Simulation summary

When orthorhombic W2B3 (Imm2, orthorhombic) is calculated with PBEsol, the volume is 9.6 Å³ per atom.
When trigonal Hf4FeAl2O (P-3m1, trigonal) is calculated with PBEsol, the volume is 16.4 Å³ per atom.
We ran r2SCAN+rVV10 on monoclinic tin selenide (P21/m, monoclinic) (-3% axial strain in the [100] direction) and found that its volume is 26.5 Å³ per atom. Measurements on unstrained SnSe (Fm-3m) find a volume of 27.27 Å³/atom (diffraction).
When V4AuAlC2 (P-6m2) is calculated with HSE06, the volume is 11.9 Å³ per atom.
When monoclinic Ti2Ni2SiGe (P21/m, monoclinic) (at a pressure of 8 GPa) is calculated with GAM, the volume is 12.6 Å³ per atom.
We ran PET-OMat-S (machine-learned potential) on tetragonal LaCo2Ge2 (I4/mmm, tetragonal) and found that its volume is 17.3 Å³ per atom.
When TiSiO4 (Cmmm) is calculated with SCAN, the volume is 9.1 Å³ per atom.
When orthorhombic LaScNb2Si2 (Ima2, orthorhombic) is calculated with r2SCAN, the volume is 21.1 Å³ per atom.
We ran PET-OMAD-S (machine-learned potential) on tetragonal SnCd4S2Te3 (I4mm, tetragonal) and found that its volume is 25.1 Å³ per atom.
When CrAg3 (I4/mmm) is calculated with LDA, the volume is 15.6 Å³ per atom.
When Ga3PBi2 (P4/mmm) is calculated with N12, the volume is 21.2 Å³ per atom.
We ran r2SCAN on rhombohedral Zr4SiN5 (R-3m, rhombohedral) and found that its volume is 11.3 Å³ per atom.
When rhombohedral V4Cr (R-3m, rhombohedral) (-1% axial strain in the [0001] direction) is calculated with PBEsol, the volume is 12.6 Å³ per atom.
We ran GAM on Ge7Se6Te (C2/m) and found that its volume is 27.6 Å³ per atom.
We ran MACE-MPA-0 (machine-learned potential) on cubic Bi6In2N (Fm-3m, cubic) and found that its volume is 28.4 Å³ per atom.
When tetragonal LaLiF4 (P4/mmm, tetragonal) is calculated with r2SCAN, the volume is 14.0 Å³ per atom.
When triclinic C6H4F8N2O6 (P-1, triclinic) (-0.5% axial strain in the [100] direction) is calculated with HSE06+D3, the volume is 10.7 Å³ per atom. Experiment gives unstrained C6H4F8N2O6 (P-1) a volume of 11.69 Å³/atom (293 K, diffraction).
When trigonal Cu4Pd3Sn3 (P3m1, trigonal) is calculated with r2SCAN, the volume is 17.6 Å³ per atom.
We ran PET-OMat-S (machine-learned potential) on monoclinic Ni3Sb4 (C2/m, monoclinic) (at a pressure of 7.5 GPa) and found that its volume is 17.7 Å³ per atom.
When hexagonal CoGeSi (P63/mmc, hexagonal) is calculated with MACE-MPA-0 (machine-learned potential), the volume is 14.6 Å³ per atom.
When tetragonal HfTiMoPd (P4mm, tetragonal) is calculated with mBEEF, the volume is 16.5 Å³ per atom.
When tetragonal NbSnAs (P4/nmm, tetragonal) is calculated with vdW-DF-C09, the volume is 19.9 Å³ per atom.
When tetragonal ZrIr2SiGe (I4mm, tetragonal) is calculated with PET-OMat-S (machine-learned potential), the volume is 16.4 Å³ per atom.
When tetragonal copper nitroprusside (FeCuC5N6O) (biaxially strained by +1.6% in the (110) plane) is calculated with PBEsol, the volume is 19.7 Å³ per atom.